Simulation summary

* Sn3TiSr [P63/mmc], (11-20)-oriented surface, 6.9 Å thick film: r2SCAN density of states within about 0.2 eV of the Fermi level 0.827 states/eV per atom
* TaSiP [P4/nmm], (100) surface, 6.8 Å film: r2SCAN surface energy 2.15 J/m2
* NiNbB2 [Pnma], (0 0 1)-oriented surface, 8.1 Å thick film: HSE12 (remark: doubtful: it includes the strain energy of another functional's geometry) surface energy 3.26 J/m2
* Al2GaBP4 [P3m1], (11-20)-oriented surface, 5.5 Å thick film: SevenNet-l3i5 (machine-learned potential) surface energy 0.48 J/m2
* Ni2Sn [P63/mmc], Fe substituting for Ni (11-fold site), 1 in 24: r2SCAN substitution energy 1.05 eV
* Sn3Ge4 [R-3m], Al-for-Ge substitution (site 2 of 4), 1/24 substitution: LDA density of states within about 0.4 eV of the Fermi level 0.120 states/eV per atom
* Al4Co2Ir [R-3m], (0001)-oriented surface, 19.4 Å thick film: PET-OMat-S (machine-learned potential) surface energy 1.62 J/m2
* Cu2PtCo [P4mm], (1 1 0)-oriented surface, 3.8 Å thick film: PBEsol+DMFT largest lasting moment of a d shell in the paramagnet 1.702 μB, largest instantaneous moment of a d shell 1.903 μB
* Zr2HfSrN4 [R3m]: PBEsol density of states within about 0.4 eV of the Fermi level 0.238 states/eV per atom
* Zr2Si2TeSe [P4mm], Ge substituting for Si, 1 in 8: PBEsol substitution energy 0.11 eV
* CdPd2Dy2 [P4/mbm]: HSE06 density of states within about 0.2 eV of the Fermi level 0.483 states/eV per atom, spin polarisation near the Fermi level 11.69 %, largest spin moment on one atom 5.063 μB
* VHf3Te8 [R-3m]: r2SCAN+D3(BJ) (remark: doubtful) magnetic moment 0.00 μB/atom
* In3Au13 [P-6m2], Mg-for-In substitution (site 1 of 2), 1/6 substitution: r2SCAN lattice constant a 5.888 Å, lattice constant c 9.616 Å, mean distance from the doped site to its 12 nearest neighbours 2.917 Å, change in volume per atom -0.768 %
* double perovskite FeCa2SbO6, neutral Fe on the Ca site, 40-atom supercell: PBEsol (remark: not the ground state) calculated widest gap near the Fermi level 0.370 eV, calculated gap between filled and empty levels 0.000 eV
* GaInTe3 [Cc]: HSE06 shortest distance between two atoms 2.568 Å
* rock-salt ZrN [Fm-3m]: r2SCAN+D3(BJ)-ATM calculated band gap 0.00 eV [experiment: band gap = 0 eV (a metal, no gap)]